compound & space group & system & theory & volume [Å³ per atom] & experimental value \\
\hline
tetragonal CsO2 & - & -3.6% biaxial strain in the (001) plane & r2SCAN meta-GGA & 22 & unstrained CsO2 (I4/mmm): volume = 24.55 Å³/atom (diffraction) \\
AlAs2Ga2P & Pm & -2% biaxial strain in the (001) plane & SevenNet-0 (machine-learned potential) & 22 & - \\
ordered K0.5Na0.5MgAs & P4mm & -1.5% biaxial strain in the (100) plane & DFT (PBE) & 25 & - \\
C2SiTa & P63mc & - & PET-OMAD-S (machine-learned potential) & 12 & - \\
C5Ge3 & Cm & at 6 GPa & rev-vdW-DF2 & 12 & - \\
cadmoselite (CdSe) & - & -2.4% biaxial strain in the (0001) plane & DFT (PBE) & 29 & unstrained CdSe (P63mc): volume = 28.05 Å³/atom (diffraction) \\
ordered PbHf0.5Ti0.5O3 & P4mm & - & SCAN & 13 & - \\
MoS8TiW2 & Pmm2 & - & PBE+D3(BJ) & 18 & - \\
HfNbN2 & P3m1 & - & DFT (PBE) & 14 & - \\
Sn3S5Se & P3m1 & -0.75% biaxial strain in the (0001) plane & PET-OMat-S+D3(BJ) (machine-learned potential) & 23 & - \\
PdTe2 & P63/mmc & - & rev-vdW-DF2 & 26 & PdTe2 (P-3m1): volume = 23.90 Å³/atom (113 K, diffraction) \\
bcc Fe & Im-3m & - & r2SCAN meta-GGA & 12 & volume = 11.64 Å³/atom (10 K, diffraction) \\
NbS2 & R3m & at 8 GPa & GFN1-xTB (tight binding) & 14 & - \\
Fe7Mn & P2/m & +1% biaxial strain in the (001) plane & PET-OMat-S (machine-learned potential) & 11 & - \\
Na3O4V & I-42m & +1.6% biaxial strain in the (001) plane & SevenNet-l3i5 (machine-learned potential) & 16 & - \\
Al6TaTi & C2/m & - & optB88-vdW & 16 & - \\